Calculated properties

| Formula | Symmetry | System | experiment | Method | Remark | Result |
|---|---|---|---|---|---|---|
| HT-TiPtGe | Pnma | - | - | optB88-vdW | - | N(E) within ~0.4 eV of E<sub>F</sub> 0.479 states/eV per atom |
| KAgHgS<sub>2</sub> | P1 | - | - | SevenNet-0 (machine-learned potential) | - | K<sub>0</sub> 19 GPa |
| Cu2CdSnO4 | C2 | - | - | rev-vdW-DF2 | - | volume per atom 15.7 Å³/atom |
| LaTa<sub>2</sub>Sn<sub>2</sub> | I4/mmm | lattice parameters set to LaTa<sub>2</sub>Ge<sub>2</sub> values | - | GGA-PBEsol | - | N(E) within ~0.2 eV of E<sub>F</sub> 0.344 states/eV per atom |
| NiAs-type AuSn | - | - | formation enthalpy = -30.5 kJ/mol (at 273 K, by metal solution calorimetry) | optB88-vdW | - | heat of formation -0.09 eV per atom |
| NaLiCuF6 | P-31c | - | - | r²SCAN | - | net spin moment 0.11 Bohr magnetons per atom |
| cubic NaNbO<sub>3</sub> | - | at p = 2 GPa | NaNbO3 (Pbcm) at ambient pressure: smallest direct gap = 4.45 eV (295 K, spectroscopic ellipsometry) | SCAN0 | - | theoretical minimum vertical band gap 4.982 eV |
| Sn<sub>3</sub>Zn<sub>2</sub>CdSe<sub>3</sub>Te<sub>3</sub> | P31m | - | - | r²SCAN | - | ρ 5.637 g/cc; mean NN distance 2.638 Å; lattice constant a 7.560 Å; unit-cell parameter c 7.255 Å; average distance from the Sn site to its 4 nearest neighbors 2.982 Å |
| MgCo<sub>2</sub>Zn<sub>3</sub>Si<sub>2</sub> | P3m1 | - | - | r²SCAN | - | ρ 6.074 g/cc; mean NN distance 2.417 Å; lattice constant a 3.899 Å; unit-cell parameter c 8.192 Å; average distance from the Co site to its 11 nearest neighbors 2.551 Å |
| VPdAu<sub>6</sub> | C2/m | - | - | SevenNet-l3i5 (machine-learned potential) | - | isotropic shear modulus μ (Hill approximation) 26.65 GPa; Young's modulus (Voigt–Reuss–Hill average) 75.19 GPa; ν<sub>VRH</sub> 0.411; longitudinal wave speed c<sub>L</sub> in a polycrystal 3.303 km s⁻¹; v<sub>t</sub> (polycrystal) 1.286 km s⁻¹; Θ<sub>D</sub> (elastic) 168.0 K |
| Y<sub>2</sub>IrCo<sub>3</sub> | R-3m | - | - | r²SCAN | - | heat of formation -0.38 eV per atom |
| NaCaLaBr<sub>6</sub> | P3 | - | - | vdW-DF2 | doubtful | hole effective mass (harmonic mean over directions) 2.572 m_e |
| TaWNbC3 | P3m1 | - | - | MS2 | - | volume per atom 10.8 Å³/atom |
| brookite TiO<sub>2</sub> | Pbca | sheared by +1.12% between the [001] and [010] axes | - | r²SCAN | - | mean NN distance 1.890 Å; shortest Ti–X distance (X in the first shell) 1.872 Å; longest Ti bond length in the first coordination shell 2.069 Å |
| Mg<sub>6</sub>SnSiNF | F-43m | -1.6% [111] uniaxial strain | - | r²SCAN | - | volume per atom 16.3 Å³/atom |
| BiInTe<sub>3</sub> | R3m | - | - | HSE06+D3 | - | theoretical band gap 0.54 eV |
| Ba3Mn2S6 | I4/mmm | spins alternating (110) planes | - | r²SCAN | - | N(E) within ~0.4 eV of E<sub>F</sub> 0.425 states/eV per atom; maximum local spin moment 3.591 μ_B |
| TaRu<sub>2</sub> | P6<sub>4</sub>22 | at p = 4 GPa | - | r²SCAN | - | N(E) within ~0.2 eV of E<sub>F</sub> 1.134 states/eV per atom |
| Cr<sub>4</sub>BC | P4/mbm | - | - | vdW-DF2 | - | N(E) within ~0.4 eV of E<sub>F</sub> 0.852 states/eV per atom |
| Ge<sub>2</sub>Te<sub>5</sub> | C2/m | - | - | GW (G₀W₀@HSE06) | - | theoretical minimum vertical band gap 0.754 eV |
| Sr<sub>2</sub>OsRhO<sub>6</sub> | R-3 | - | - | CHGNet 0.3.0 (machine-learned potential) | - | K<sub>0</sub> 135 GPa |
| CoB | P-6m2 | lattice parameters set to RuB values | - | GGA-PBEsol | - | N(E) within ~0.2 eV of E<sub>F</sub> 0.730 states/eV per atom; mean magnitude of the group velocity on the Fermi surface 2.508 10⁵ m/s; degree of spin polarisation around E<sub>F</sub> -21.63 %; maximum local spin moment 0.370 μ_B |
| Hf<sub>2</sub>SnS<sub>4</sub>Te<sub>2</sub> | P3m1 | -0.8% isotropic strain within the (0001) plane | - | LDA | - | N(E) within ~0.2 eV of E<sub>F</sub> 0.275 states/eV per atom |
| Ti<sub>8</sub>SnGeN<sub>4</sub>O<sub>2</sub> | Imm2 | -1.2% isotropic strain within the (001) plane | - | r²SCAN | - | longest O bond length in the first coordination shell 2.253 Å; relative change in the (001) interplanar spacing 0.882 % |